Simulation summary

Crystal & Symmetry & System & Method & Remark & Average volume per atom [Å3/atom] & lab value \\
\hline
VNb₂Mo₅ intermetallic & I4/mmm, tetragonal & - & PBEsol & - & 15 & - \\
Ag2CdSe4 & I41/a & at 4 GPa & HSE06 & doubtful: the cell's symmetry or starting geometry may have kept it from a lower structure & 22 & - \\
w-boron nitride & - & - & rVV10 & - & 6 & BN (F-43m): volume 5.91 Å³/atom (diffraction) \\
titanium hafnium niobium carbide (Ti₂HfNbC₄) & P4mm, tetragonal & - & OFR2 & - & 11 & - \\
Heusler Ni₂MgSb & - & - & optB88-vdW & - & 15 & volume 13.84 Å³/atom (diffraction) \\
potassium cadmium zirconium oxide (K₂CdZrO₄) & I4̄, tetragonal & - & r2SCAN+D3(BJ)-ATM & - & 18 & - \\
tungsten ruthenium silicide (WRu₃Si₂) & P4/mmm, tetragonal & - & PBEsol & - & 13 & - \\
titanium molybdenum silicide (TiMoSi) & P4/nmm, tetragonal & - & r2SCAN & - & 15 & - \\
SrCd2InSn & Fmm2 & - & rMS-RPBEl & - & 28 & - \\
WTi₂C₂Si & P6₃mc, hexagonal & - & r2SCAN & - & 12 & - \\
InAl4N3As2 & R3m & - & vdW-DF2 & - & 17 & - \\
gallium aluminum phosphide (Ga₂AlP₃) & I4̄m2, tetragonal & - & GFN1-xTB (tight binding) & - & 22 & - \\
BaAg₂Al₃ intermetallic & P6/mmm, hexagonal & - & HSE06 & - & 22 & - \\
rubidium sodium rhodium fluoride (Rb₂NaRhF₆) & Fm3̄m, cubic & - & PET-OMat-S+D3(BJ) (machine-learned potential) & - & 16 & volume 15.31 Å³/atom (diffraction) \\
zinc-blende aluminum phosphide & - & (111)-plane biaxial strain: +1.5% & WC & - & 21 & - \\
BeMg₃N₂O & P4/mmm, tetragonal & - & MS1 & - & 10 & - \\
InGa3AsSb3 & Cm & at 1.5 GPa & PET-MAD-S 1.6 (machine-learned potential) & - & 23 & - \\
Sr₂ZnBi₂ intermetallic & Cmc2₁, orthorhombic & - & r2SCAN0 & - & 34 & - \\
Pt₄Al intermetallic & I4/m, tetragonal & - & r2SCAN+rVV10 & - & 15 & - \\
Ag2S & Cmcm & - & PBEsol & - & 19 & Ag2S (P21/c): volume 18.90 Å³/atom (diffraction) \\
PdPtH6 & R-3 & +0.8% biaxial strain in the (10-10) plane & r2SCAN & - & 9 & - \\
iron copper sulfide (FeCu₄S₄) & I4̄2m, tetragonal & - & PBEsol & - & 16 & - \\
H₂Br₃ & Fdd2, orthorhombic & - & LDA & - & 21 & - \\
Hg₂SbI₂ & P1̄, triclinic & - & PET-OMat-S+D3(BJ) (machine-learned potential) & - & 35 & - \\